DFT results

According to PBEsol, ordered NaTa0.5Nb0.5O3 in C2 has a calculated density of 5.108 g cm⁻³, a mean nearest-neighbor separation of 2.037 Å, a unit-cell edge length a of 5.154 Å, a lattice parameter b of 9.636 Å, a lattice parameter c of 5.563 Å and a conventional unit cell angle β of 101.9 deg. At the PBE level, ordered Mg0.5Zn0.5S0.5Se0.5(11-20) in P3m1 (8.1 Å thin film) shows a valence band maximum below the vacuum level of 6.17 eV. According to PBEsol, HfZrNbN3(010) in Imm2 (8.9 Å thin film) has a mean nearest-neighbor separation of 2.182 Å, a slab thickness d between the centres of the outermost atoms of 6.980 Å and a minimum interatomic distance of 2.119 Å. At the PBE level, Cu substituting for Ti in Hf2ZrTiO8 in I-4 (1 in 4) shows a unit-cell edge length a of 5.049 Å, a lattice parameter c of 10.50 Å, an average distance from the dopant site to its 4 nearest neighbors of 1.893 Å and a ΔV_atom/V_atom of 0.115 %. According to PBE, ordered In0.5Ga0.5Sb0.25As0.75 in Pm has a mean bond length at the Sb site for 4-fold coordination of 2.724 Å and a mean bond length at the As site for 4-fold coordination of 2.615 Å. At the SevenNet-l3i5 (machine-learned potential) level, strontium(110) in Im-3m (6.6 Å thin film) shows an E_surf of 0.13 J/m2. According to HSE06@PBE, CaCl2-type CaBr2 in Pnnm has a computed E_gap of 5.97 eV. At the PBE level, anti-CdI2-type dititanium oxide shows an enthalpy of formation of -1.81 eV per atom. According to PBEsol, ordered TiSi0.5Ge0.5(010) in C2/m (9.1 Å thin film) has an E_surf of 1.78 J/m2. At the PET-MAD-S 1.6 (machine-learned potential) level, ordered Sn0.375Si0.25Ge0.375 in Cm shows a mean atomic volume of 26.7 Å^3/atom. At the RPBE level, As substituting for Te in wurtzite BeTe in P63mc (1 in 18) (remark: doubtful: it includes the strain energy of another functional's geometry) shows an energy of substitution of 1.21 eV. At the PBEsol level, L10 MnGa(110) in P4/mmm (15.3 Å thin film) shows a magnetic moment of 1.37 μ_B/atom. At the PBE level, the (001) surface of Zr2TiC3 in Immm (19.5 Å film) shows a mean nearest-neighbor separation of 2.234 Å, a slab thickness d between the centres of the outermost atoms of 17.61 Å and a minimum interatomic distance of 2.147 Å. According to PBE, ordered Zr0.25Hf0.75O2(010) in Cmmm (3.5 Å thin film) has an E_surf of 1.92 J/m2. At the PET-MAD-S 1.6 (machine-learned potential) level, a neutral Al antisite on the Ga site (site 3 of 5) in Ga5AlAs6 in P1 (24-site supercell, all Δμ = 0 relative to the elemental phases) shows a ΔE_f of -0.33 eV. According to PBEsol, dimolybdenum nitride(11-20) in R-3m (4.3 Å thin film) has an E_surf of 3.02 J/m2. At the PBEsol level, SrPbSiGeO6 in Pmmm shows an average electron effective mass of 0.22 m_0. According to PBEsol, ordered Sn0.5Ge0.5S0.5Te0.5(11-20) in R3m (8.3 Å thin film) has an E_surf of 0.29 J/m2. According to HSE06@PBE, the (100) surface of LiBeP in P4/nmm (9.0 Å film) has a valence band maximum below the vacuum level of 4.82 eV. According to PBE, a neutral H self-interstitial in monoclinic sodium hydroxide in P21/m (24-atom supercell) (remark: doubtful) has a net spin magnetic moment per cell of 0.375 μB and a largest atomic spin magnetic moment of 0.035 μB. According to r²SCAN, Mg3Zn2O5 in C2/m has a unit-cell edge length a of 9.911 Å, a lattice parameter b of 2.996 Å, a lattice parameter c of 7.328 Å, a calculated density of 4.977 g cm⁻³, a mean nearest-neighbor separation of 2.103 Å and a conventional unit cell angle β of 119.5 deg. According to AM05, a Te substitutional on Br in B1 sodium bromide (site fraction 1/16) has a net spin magnetic moment per cell of 1 μB and a largest atomic spin magnetic moment of 0.737 μB. At the PBEsol level, the (001) surface of rock-salt YSb in Fm-3m (12.2 Å film) shows a work function φ of 4.19 eV. According to PBE+D3(BJ), α-tin monoxide in P4/nmm has a mean atomic volume of 17.5 Å^3/atom. When it is measured, the volume is 18.13 Å³/atom (296 K, diffraction).